Simulation summary

## Pb2CoTeO6 in R-3, +1.2% uniaxial strain along [0001]
HSE results
lattice constant a: 5.675 Å
lattice constant c: 13.91 Å
density: 8.951 g/cm³
mean distance to the nearest neighbour: 2.074 Å
shortest distance from Te to its first shell of neighbours: 1.922 Å
longest distance from Te to its first shell of neighbours: 1.922 Å
observed: unstrained Pb2CoTeO6 (cubic, Fm-3m): density 8.994 g/cm³ (single crystal, X-ray density from cell); unstrained Pb2CoTeO6 (rhombohedral ordered double perovskite, R-3): a = 5.678 Å (295 K, hexagonal setting, X-ray powder diffraction)

## Al3 Co4 Ti1 in I4/mmm, at 9 GPa
r²SCAN results
lattice constant a: 3.984 Å
lattice constant c: 11.32 Å
density: 6.739 g/cm³
mean distance to the nearest neighbour: 2.430 Å
shortest distance from Co to its first shell of neighbours: 2.423 Å
longest distance from Co to its first shell of neighbours: 2.452 Å

## Ba1 Cd1 Pt1 in P4/nmm, +2.4% biaxial strain in the (001) plane
r²SCAN results
lattice constant a: 4.634 Å
lattice constant c: 7.766 Å
density: 8.859 g/cm³
mean distance to the nearest neighbour: 3.047 Å
shortest distance from Pt to its first shell of neighbours: 2.864 Å
longest distance from Pt to its first shell of neighbours: 2.864 Å

## MnPd5As in P4/mmm, spins parallel
GGA-PBEsol results
lattice constant a: 3.932 Å
lattice constant c: 6.854 Å
density: 10.37 g/cm³
mean distance to the nearest neighbour: 2.554 Å

## oxygen in P42/mnm, at 3 GPa
HSE06+D3 results
remark: doubtful: two programs disagree under rVV10
lattice constant a: 4.182 Å
mean distance to the nearest neighbour: 1.207 Å
shortest distance from O to its first shell of neighbours: 1.207 Å
longest distance from O to its first shell of neighbours: 1.207 Å
change in volume: -25.46 %

## Mn1 Pt1 Rh1 Ta1 in Pmmm, spins parallel
GGA-PBEsol results
lattice constant a: 3.783 Å
lattice constant b: 3.840 Å
lattice constant c: 3.906 Å
density: 15.62 g/cm³
mean distance to the nearest neighbour: 2.695 Å

## Pb8 S5 Se1 Te2 in P2/m, +1.5% uniaxial strain along [001]
HSE results
lattice constant a: 7.485 Å
lattice constant b: 4.312 Å
lattice constant c: 14.59 Å
density: 7.704 g/cm³
mean distance to the nearest neighbour: 3.021 Å
shortest distance from S to its first shell of neighbours: 2.970 Å

## Ge1 O8 Zr3 in I-42m
HSE results
lattice constant a: 5.003 Å
lattice constant c: 10.46 Å
density: 6.019 g/cm³
mean distance to the nearest neighbour: 1.940 Å
shortest distance from Ge to its first shell of neighbours: 1.772 Å
longest distance from Ge to its first shell of neighbours: 1.772 Å
observed: a = 5.005, c = 10.55 Å (neutron diffraction)

## Co1 Se5 Ta1 in Cmcm, +0.75% uniaxial strain along [100]
r2SCAN+rVV10 results
lattice constant a: 3.410 Å
lattice constant b: 12.24 Å
lattice constant c: 13.99 Å
density: 7.218 g/cm³
mean distance to the nearest neighbour: 2.420 Å
shortest distance from Se to its first shell of neighbours: 2.345 Å

## Mg3 N3 P1 in P63/mmc, at 6 GPa
r²SCAN results
lattice constant a: 3.452 Å
lattice constant c: 16.68 Å
density: 2.815 g/cm³
mean distance to the nearest neighbour: 1.841 Å
shortest distance from N to its first shell of neighbours: 1.621 Å
longest distance from N to its first shell of neighbours: 2.021 Å

## delafossite ScAgO2 in R-3m
r²SCAN results
lattice constant a: 3.213 Å
lattice constant c: 18.62 Å
density: 5.532 g/cm³
mean distance to the nearest neighbour: 2.086 Å
observed: a = 3.211, c = 18.538 Å (3-layer polytype, powder)

## chalcopyrite silver indium selenide in I-42d
HSE results
lattice constant a: 6.166 Å
lattice constant c: 11.90 Å
density: 5.590 g/cm³
mean distance to the nearest neighbour: 2.622 Å
shortest distance from Ag to its first shell of neighbours: 2.674 Å
longest distance from Ag to its first shell of neighbours: 2.674 Å
observed: a = 6.09 Å (chalcopyrite, 300 K), density 5.81 g/cm³ (chalcopyrite, X-ray)

## Co5 Ge2 Ni2 Si2 in P3m1, +2% uniaxial strain along [11-20]
GGA-PBEsol results
lattice constant a: 3.835 Å
lattice constant c: 9.700 Å
density: 8.120 g/cm³
mean distance to the nearest neighbour: 2.301 Å
shortest distance from Si to its first shell of neighbours: 2.225 Å
longest distance from Si to its first shell of neighbours: 2.658 Å

## Cr1 Ir6 Ti1 in P4/mmm
GGA-PBEsol results
lattice constant a: 5.386 Å
lattice constant c: 3.800 Å
density: 18.88 g/cm³
mean distance to the nearest neighbour: 2.659 Å

## BaAs3 in C2/m, +2% uniaxial strain along [001]
r²SCAN results
lattice constant a: 10.19 Å
lattice constant b: 7.811 Å
lattice constant c: 6.221 Å
density: 5.304 g/cm³
mean distance to the nearest neighbour: 2.662 Å
shortest distance from Ba to its first shell of neighbours: 3.283 Å
observed: BaAs3 (C2/m): a = 10.162 Å (quoted crystal data, on the paper's own axes)

## Ag1 In4 Ni2 in R-3m
r²SCAN results
lattice constant a: 4.215 Å
lattice constant c: 27.16 Å
density: 8.157 g/cm³
mean distance to the nearest neighbour: 2.640 Å